We ran DFT-HSE06 on AgMgRbTe2 in Cmme, orthorhombic (remark: doubtful: it includes the strain energy of another functional's geometry) and found that its energy of formation is -0.86 eV/atom.
When CaCN2 in I-42d, tetragonal is calculated with HSE06@PBE, the calculated band gap is 4.80 eV.
When Cs2MoBr5I in I4mm (-1.5% biaxial strain in the (001) plane) is calculated with DFT-PBEsol, the net moment is 0.22 μB/atom.
We ran HSEsol on TiHfAsB in P63mc, hexagonal and found that its calculated band gap is 0.00 eV.
We ran DFT-PBEsol on Bi4Cd5Sr in P-3m1, trigonal (+0.5% strain applied along the [11-20] axis) and found that its density of states within about 0.2 eV of the Fermi level is 0.273 states/eV per atom, its energy relative to the unstrained cell is 0.032 meV/atom and its uniaxial stress, positive in tension is 0.102 GPa.
When AgRu4MoNb2 in P4/mmm, tetragonal is calculated with rSCAN, the density of states within about 0.2 eV of the Fermi level is 0.782 states/eV per atom.
When Ag2Zn2AlGaS6 in P1 is calculated with DFT-r2SCAN, the calculated band gap is 1.52 eV.
When Ti2VSi3C6 in P3m1, trigonal is calculated with DFT-HSE06, the density of states within about 0.4 eV of the Fermi level is 0.179 states/eV per atom.
When In2Al6As7Bi in P3m1, trigonal is calculated with SCAN+rVV10, the energy of formation is -0.40 eV/atom.
We ran DFT-r2SCAN on In2Ga3As2Sb3 in R3m (-0.8% biaxial strain in the (0001) plane) and found that its strain normal to the (0001) plane is 0.398 %.
When Ga2TeSe4 in I4/m, tetragonal is calculated with CAM-B3LYP, the calculated band gap is 4.84 eV.
When Au5Si in Amm2 is calculated with DFT-r2SCAN, the volume is 17.3 Å³/atom.
We ran DFT-PBEsol on ordered ZnTe0.25S0.25Se0.5 in Cm, monoclinic (uniaxial strain ∥ [010]: +2.4%, transverse dimensions constant) and found that its energy relative to the unstrained cell is 3.285 meV/atom and its uniaxial stress, positive in tension is 2.296 GPa.
We ran DFT-HSE06 on PtPd4Mg5 in P4/mmm, tetragonal and found that its calculated band gap is 0.00 eV.
We ran DFT-r2SCAN on MoTaY2CSi2 in Cm, monoclinic (in the Y2CrMoCSi2 lattice) and found that its mean distance to the nearest neighbour is 2.247 Å and its mean distance from the Ta site to its first shell of neighbours is 2.001 Å.
We ran DFT-PBEsol on InIr4Ca2Ge3 in P-4m2, tetragonal and found that its energy of formation is -0.54 eV/atom.
When Mn4Pt3 in R3, rhombohedral (P = 20 GPa) is calculated with DFT-PBEsol (remark: not the ground state; doubtful: the cells may be in different spin or electronic states, so their differences needn't come from the stated change), the net moment is 0.13 μB/atom.
When NbHf4N4 in I4/m, tetragonal is calculated with WC, the density of states within about 0.2 eV of the Fermi level is 0.336 states/eV per atom.
When NaClF in I4/mmm, tetragonal (-0.8% equibiaxial strain in (110)) is calculated with DFT-r2SCAN, the mean electron mass is 1.08 m_e.
We ran DFT-PBEsol on Sn3Ge6Si5 in R3m, rhombohedral and found that its energy of formation is 0.09 eV/atom.
When C11H24Cl6In2Te2 in P-1, triclinic is calculated with mBEEF, the mean electron mass is 1.92 m_e.
When C11H17NO3 in P1, triclinic is calculated with HSE06+D3 (remark: doubtful), the mean electron mass is 4.11 m_e.
When GaCsSe3 in Cc, monoclinic is calculated with PET-OMAD-S (machine-learned potential), the volume is 32.4 Å³/atom. As measured, GaCsSe3 (P21/c) has a volume of 32.34 Å³/atom (diffraction).
We ran LAK on cubic perovskite BiBaO3 (P = 2 GPa) and found that its density of states within about 0.2 eV of the Fermi level is 0.152 states/eV per atom.